Simulation summary

When orthorhombic Co<sub>5</sub>Pd<sub>3</sub>Si<sub>2</sub>Ge<sub>2</sub> [Pmm2] (at 3 GPa) is calculated with PBE, the computed band gap is 0.00 eV. We ran PBE on Pb2SiGe3 [P3m1] (on the lattice of Sn2SiGe3) and found that its density of states within about 0.2 eV of the Fermi level is 0.124 states/eV per atom. We ran AM05 on monoclinic Si<sub>2</sub>CGe [Cm] (-1.2% biaxial strain in the (010) plane) and found that its density of states within about 0.2 eV of the Fermi level is 0.121 states/eV per atom. We ran PBE on trigonal ordered Hg<sub>0.25</sub>Zn<sub>0.75</sub>S [P3m1] (-1.5% biaxial strain in the (0001) plane) (remark: doubtful) and found that its mean electronic relative permittivity is 6.960 and its long-wavelength refractive index (mean over directions) is 2.638. We ran PBEsol on CdMg5Se6 [P3m1] and found that its density is 3.696 g/cm³, its mean distance to the nearest neighbour is 2.578 Å, its lattice constant a is 4.236 Å, its lattice constant c is 20.47 Å and its mean distance from the Mg site to its 4 nearest neighbours is 2.574 Å. When rhombohedral LiMg<sub>5</sub>O<sub>3</sub>F<sub>5</sub> [R3m] is calculated with SevenNet-0 (machine-learned potential) (remark: without LO-TO splitting), the highest zone-center phonon frequency is 630 cm⁻¹. We ran PBEsol on orthorhombic Ta<sub>2</sub>Nb<sub>4</sub>AsP<sub>5</sub> [Imm2] (-0.75% biaxial strain in the (001) plane) and found that its lattice constant a is 3.302 Å, its lattice constant b is 3.317 Å, its lattice constant c is 34.35 Å, its density is 8.505 g/cm³, its mean distance to the nearest neighbour is 2.517 Å and its shortest distance from Nb to its first shell of neighbours is 2.507 Å. Experiment gives ZnS (F-43m) a volume of 19.78 Å³/atom (diffraction). When zinc-blende ZnS [F-43m] is calculated with LDA, the volume is 18.5 Å³ per atom. When monoclinic LaLuSe<sub>3</sub> [C2/m] is calculated with PBEsol, the mean electron effective mass is 0.36 electron masses. We ran LDA on orthorhombic ordered HgSe<sub>0.75</sub>Te<sub>0.25</sub> [Pmm2] (remark: without LO-TO splitting) and found that its highest zone-center phonon frequency is 178 cm⁻¹. When TlSnF3 [Pm-3m] is calculated with SevenNet-l3i5 (machine-learned potential) (remark: without LO-TO splitting), the highest zone-center phonon frequency is 157 cm⁻¹. We ran PBE on MoWAl2N4 [P3m1] and found that its computed band gap is 0.00 eV. Experimentally, LiBiO3 (Pccn) has an optical gap of 1.63 eV (diffuse reflectance). We ran SCAN on rhombohedral LiBiO<sub>3</sub> [R-3] and found that its computed smallest direct gap is 1.612 eV. When trigonal ordered Sc<sub>0.5</sub>Ga<sub>0.5</sub>N [P3m1] is calculated with r2SCAN, the hole mass (harmonic mean over directions) is 0.728 m_e. When alpha-Ti<sub>3</sub>AlC<sub>2</sub> (-1.5% biaxial strain in the (0001) plane) is calculated with PBEsol, the strain normal to the (0001) plane is 0.723 %. When tetragonal Ge<sub>2</sub>HfZrO<sub>6</sub> [P4/mmm] is calculated with r2SCAN, the computed smallest direct gap is 1.679 eV.